* ReSSe (space group P$\bar{6}$m2): r2SCAN+rVV10 calculated band gap 0.00 eV [expt.: ReSSe (alloy, P-1): optical gap 1.39 eV (exciton peak in optical absorption)]
* AuHO (space group Aem2), -0.8% biaxial strain in the (100) plane: optB86b-vdW calculated band gap 0.23 eV
* PdSeS (space group Pca2$_1$), +1.5% biaxial strain in the (001) plane: LAK (remark: doubtful: the gap is so narrow that the bands may be crossed or inverted) calculated band gap 0.13 eV [expt.: unstrained PdSeS (alloy, Pbca): band gap 0.65 eV]
* Lu$_2$CdS$_4$ thiospinel, +1.6% biaxial strain in the (001) plane: PBE calculated band gap 1.11 eV [expt.: unstrained Lu2CdS4 (Fd-3m): band gap 2.5 eV (powder, 300 K, optical)]
* Sc2InAlN4 (space group P2/m), -0.5% biaxial strain in the (001) plane: revTPSS calculated band gap 1.37 eV
* cadmium sulfide, isolated sheet: r2SCAN calculated band gap 1.20 eV
* rubidium aluminate (space group Pna2$_1$): PBE calculated band gap 3.74 eV
* ordered Mg$_{0.5}$Zn$_{0.5}$O (space group R3m): HSE06@PBE calculated band gap 3.34 eV [expt.: Mg0.5Zn0.5O (alloy, P63mc): band gap 4.5 eV (film)]
* CsTlPb$_2$F$_6$ (space group R3): PBE calculated band gap 3.48 eV
* rock-salt CsBr (space group Fm-3m): PBEsol calculated band gap 4.32 eV [expt.: CsBr (Pm-3m): band gap 7.3 eV]
* h-magnesium oxide (space group P6$_3$/mmc): GW (G₀W₀@PBE) calculated band gap 5.64 eV [expt.: MgO (rock-salt, Fm-3m): band gap 7.8 eV (approximate)]
* HfPtS$_4$ (space group P2/m), -3.6% biaxial strain in the (100) plane, other dimensions held: GW (G₀W₀@PBE) calculated band gap 1.18 eV
* ordered Cd$_{0.5}$Zn$_{0.5}$SnO$_3$ (space group R3), +2.25% uniaxial strain along [0001]: HSE06@PBE (remark: doubtful: the step to a band edge, which was taken from another method's bands, may not hold here) calculated band gap 2.96 eV
* M'-yttrium tantalate, +2.4% biaxial strain in the (010) plane: HSE06@PBE calculated band gap 5.90 eV [expt.: YTaO4 (P2/c): optical gap 5.1 eV (at an unstated temperature, from absorption and luminescence, on a powder)]
* RbInS$_2$ (space group I$\bar{4}$2d): r2SCAN calculated band gap 2.42 eV
* CaTaNb$_2$O$_6$ (space group Amm2), -4.5% biaxial strain in the (100) plane, other dimensions held: PBEsol calculated band gap 0.00 eV
* TlGeBrI$_2$ (space group Cm), on the lattice of CsGeBrI2: PBEsol0 calculated band gap 2.00 eV
* InGa3P2As2 (space group Pmm2), +0.5% biaxial strain in the (001) plane: PBE0@PBE calculated band gap 2.08 eV
* B1 yttrium nitride: rev-vdW-DF2 (remark: doubtful: the gap is so narrow that the bands may be crossed or inverted) calculated band gap 0.14 eV [expt.: band gap 1.5 eV]
* MgCd3Zn2S6 (space group P3m1): HSE06@PBE calculated band gap 2.40 eV
* InAlPSb (space group Pmm2), +0.75% biaxial strain in the (010) plane: GW (G₀W₀@PBE) calculated band gap 0.75 eV
* As1 Br1 Na4 (space group I4/mmm, tetragonal), biaxially strained by -3% in the (001) plane: PBEsol calculated band gap 0.00 eV
* TiWTe$_8$ (space group P422), -1.2% biaxial strain in the (001) plane: r2SCAN calculated band gap 0.00 eV
* HfZr$_2$SnS$_8$ (space group I$\bar{4}$): HSE06@PBE calculated band gap 1.90 eV